orthorhombic TlBiHf$_2$O$_6$ (Pmc2$_1$) was studied in DFT (r2SCAN), where its mass per unit volume equals 10.05 g/cc and its atomization energy per atom equals 6.09 eV per atom.
CsPbBiF6 (Ima2) was studied in DFT (r2SCAN), where its magnetization M equals 0.00 μB/atom.
Within G₀W₀@r²SCAN, tetragonal Ba$_3$Lu$_2$O$_6$ (I4/mmm) is found to have a minimum direct band gap E$_g$ (G0W0 on r2SCAN) of 4.01 eV and an E$_g$,dir − E$_g$ (G0W0 on r2SCAN) of 0.00 eV.
orthorhombic CeOs$_2$B$_2$ (Fddd) was studied in DFT (r2SCAN), where its maximum on-site magnetic moment equals 0.54 Bohr magnetons, its magnetic polarization J equals 0.07 T, its abs(P(E$_F$)) equals 62 % and its energy change from FM to the most stable non-FM ordering equals 2 meV per magnetic atom.
tetragonal CaInAlTe$_4$ (I-4) was studied in HSEsol, where its computed minimum vertical gap between the valence and conduction bands equals 2.94 eV, its mass per unit volume equals 4.68 g/cc and its energy relative to competing phases equals 67 meV/atom.
Within DFT (r2SCAN), orthorhombic SrPtAl (Pnma) is found to have a mean atomic volume of 22.7 Å^3/atom.
Within r²SCAN+D4, rhombohedral Ta$_2$Mo$_2$O$_{11}$ (R-3m) is found to have a magnetization M of 0.00 μB/atom.
monoclinic Tl$_2$PtI$_5$ (P2/m) was studied in r²SCAN+rVV10, where its computed band gap equals 0.79 eV.
orthorhombic ordered Ta$_{0.5}$Nb$_{0.5}$Ni$_2$Ir (Amm2) was studied in DFT (r2SCAN), where its magnetization M equals 0.00 μB/atom.
RuCl2F2 (P21/c) was studied in r²SCAN+rVV10, where its maximum on-site magnetic moment equals 1.01 Bohr magnetons, its magnetic polarization J equals 0.00 T and its energy change from FM to the most stable non-FM ordering equals -7 meV per magnetic atom.
BaCa(CO3)2 (R3m) was studied in hybrid DFT (HSE06), where its computed band gap equals 5.89 eV.
tetragonal ordered Rb$_{0.5}$K$_{1.5}$O (P4/nmm) was studied in DFT (r2SCAN), where its ε$_∞$ (r2SCAN) equals 3.03.
hexagonal LuNi$_5$ (P6/mmm) was studied in DFT (r2SCAN), where its modulus of elasticity in shear equals 84 GPa and its Young's modulus of elasticity equals 216 GPa.
cubic Cs$_2$KTaS$_4$ (P2$_1$3) was studied in hybrid DFT (HSE06), where its magnetization M equals 0.00 μB/atom.
Within r²SCAN+rVV10, monoclinic RbOCN (Cm) is found to have a magnetization M of 0.00 μB/atom.
monoclinic CdSe$_2$O$_5$ (C2/c) was studied in r²SCAN+rVV10, where its modulus of elasticity in shear equals 18 GPa and its Young's modulus of elasticity equals 48 GPa.
trigonal KBe$_2$F$_5$ (P31m) was studied in DFT (r2SCAN), where its mean atomic volume equals 12.3 Å^3/atom.
Within r²SCANh, RbNaMoO4 (Cc) is found to have an E$_f$ of -2.19 eV per atom.
cubic LiFeAlSi (F-43m) (non-spin-polarized) was studied in DFT (r2SCAN), where its mass per unit volume equals 4.27 g/cc, its atomization energy per atom equals 3.72 eV per atom and its electronic density of states at the Fermi level N(E$_F$) equals 0.854 per eV per atom.
orthorhombic Ho$_2$TeS$_2$ (Immm) was studied in r²SCAN+rVV10, where its mass per unit volume equals 5.93 g/cc and its energy relative to competing phases equals 11 meV/atom.
monoclinic Cu$_7$Al$_7$Cr$_6$Se$_{20}$ (C2) was studied in r²SCAN+rVV10, where its E$_f$ equals -0.63 eV per atom.
Within r²SCAN+rVV10, tetragonal CsAg$_2$I$_3$ (P-4m2) is found to have a mass per unit volume of 5.26 g/cc, an energy relative to competing phases of 18 meV/atom and an atomization energy per atom of 2.68 eV per atom.
Within DFT (PBE), CeScCo4 (F-43m) is found to have an E$_f$ of -0.25 eV per atom.
Within r²SCAN+U, Mg5CoO6 (C2/m) is found to have a computed band gap of 3.47 eV.
Within DFT (r2SCAN), orthorhombic ZnBe$_2$O$_3$ (Cmc2$_1$) is found to have an ε$_∞$ (r2SCAN) of 3.36.
Within r²SCAN+U+rVV10, rhombohedral MnNbCl$_6$ (R3) (remark: the magnetic order is undecided) is found to have a maximum on-site magnetic moment of 4.44 Bohr magnetons and a magnetic polarization J of 0.23 T.
Within DFT (r2SCAN), tetragonal Nb$_5$ZnSi$_2$ (I4/mcm) is found to have a magnetization M of 0.00 μB/atom.
Ca3PN (Pnma) was studied in hybrid DFT (HSE06), where its computed band gap equals 2.10 eV.
Experiment gives Bi2Te3 (R-3m) a volume of 33.87 Å³/atom (diffraction). orthorhombic Bi$_2$Te$_3$ (Fddd) was studied in DFT (PBE), where its mean atomic volume equals 38.5 Å^3/atom.
Within r²SCAN+rVV10, Cs3PdH3 (P4/mmm) is found to have a magnetization M of 0.00 μB/atom.
Measurements on SrCu2O2 (I41/amd) find a density of 5.51 g/cm³ (single crystal, direct density measurement). Within r²SCAN+rVV10, SrCu2O2 (I41/amd) is found to have a mass per unit volume of 5.71 g/cc and an atomization energy per atom of 4.73 eV per atom.
SnI2F2 (R3) was studied in an optimally tuned hybrid with spin-orbit coupling, where its computed band gap equals 2.63 eV.